crystal & space group & system & measured & theory & remark & computed electronic band gap [eV] \\
\hline
RaPbTeO$_6$ (11$\bar{2}$0) surface & P312, No. 149 & 11.0 Å thin film & - & r²SCAN+rVV10 & - & 1.9 \\
CoPt2Pd2 & I4/mmm & (110) surface, 3.8 Å film & - & r2SCAN meta-GGA & - & 0.0 \\
Ta4NbGe3 & I4/mcm & (100) surface, 10.1 Å film & - & r2SCAN meta-GGA & - & 0.0 \\
Mg2HgZn2Se5 & R3m & - & - & HSE03 & - & 1.3 \\
Cs2NiPo2 & Immm & - & - & r²SCAN+rVV10 & - & 0.5 \\
Zr$_5$MoRh$_4$ (110) surface & P4/mmm, No. 123 & 7.0 Å thin film & - & HSE06 hybrid DFT & - & 0.0 \\
Cd8Te3Se4S & Cm & - & - & r2SCAN meta-GGA & - & 0.9 \\
CsBrF & I4/mmm, No. 139 & - & - & DFT (PBEsol) & - & 2.6 \\
CaRhN (110) surface & P4/mmm, No. 123 & 10.1 Å thin film & - & BLYP & - & 0.0 \\
CrMo$_3$C$_2$N$_2$ (11$\bar{2}$0) surface & P3m1, No. 156 & 5.6 Å thin film & - & DFT (PBEsol) & - & 0.0 \\
B$_3$P$_2$As (11$\bar{2}$0) surface & P3m1, No. 156 & 9.8 Å thin film & - & HSE06 hybrid DFT & - & 1.2 \\
TiWMoAl & F-43m & (110) surface, 4.4 Å film & - & DFT (PBEsol) & - & 0.0 \\
Pd5Au & C2/m & (010) surface, 16.6 Å film & - & HSE12s & - & 0.0 \\
Cs2MgSnS4 & I-42m & - & - & HSE06 hybrid DFT & - & 3.6 \\
Fe4PdNi5 & Pmmm & - & - & HSE06 hybrid DFT & doubtful: it relaxed to a cell whose proportions differ from the given one's by over 8% & 0.0 \\
Ta5W & Cmmm & (010) surface, 6.9 Å film & - & HSE06 hybrid DFT & - & 0.0 \\
CdAt$_2$ & C2/m, No. 12 & - & - & optB86b-vdW & - & 1.2 \\
Mg$_2$CdS$_2$Se (010) surface & Cmc2$_1$, No. 36 & 7.1 Å thin film & - & HSE06 hybrid DFT & - & 3.5 \\
tetrataenite (FeNi) & - & (110)-oriented surface, 10.5 Å thin film & - & DFT-LDA & - & 0.0 \\
V2In & I4/mmm & (110) surface, 4.5 Å film & - & DFT-LDA & - & 0.0 \\
KCrSeTe (11$\bar{2}$0) surface & R3m, No. 160 & 7.9 Å thin film & - & HISS & - & 1.0 \\
GdTlSe$_2$ (11$\bar{2}$0) surface & R$\bar{3}$m, No. 166 & 8.3 Å thin film & - & HSEsol & - & 2.0 \\
D019 trinickel aluminide (10$\bar{1}$0) surface & - & 8.7 Å thin film & bulk Ni3Al (phase not stated): band gap = 0 eV (metallic, no gap) & HSE06 hybrid DFT & - & 0.0 \\
SrCa$_2$Ir (001) surface & Cmcm, No. 63 & 9.2 Å thin film & - & r²SCAN+SOC & - & 0.0 \\
ordered Mg$_{0.25}$Cd$_{0.75}$Te & Cm, No. 8 & - & - & SOGGA & - & 1.0 \\
Ag$_2$CdP$_2$S$_6$ & C2/c, No. 15 & freestanding sheet, 2-layer-thick film & bulk Ag2CdP2S6 (C2/c): band gap = 2.49 eV (298 K, diffuse reflectance) & HSE03 & - & 2.8 \\
IrRhZnAl (110) surface & F$\bar{4}$3m, No. 216 & 6.3 Å thin film & - & OFR2 & - & 0.0 \\
RbCdIrCl6 & P312 & - & - & OFR2 & - & 2.3 \\
YCuMo$_2$O$_8$ & P$\bar{1}$, No. 2 & - & - & r2SCAN meta-GGA & doubtful: the cell's symmetry or starting geometry may have kept it from a lower structure & 0.9 \\
WTiO$_4$ & I4$_1$md, No. 109 & - & - & HSE12 & - & 0.0 \\
V$_2$Se & P4/nmm, No. 129 & freestanding sheet, 3-layer-thick film & - & HISS+SOC & - & 0.0 \\
Ag$_3$AuSn$_2$S$_4$Te$_2$ & P1, No. 1 & - & - & B3PW91 & - & 1.9 \\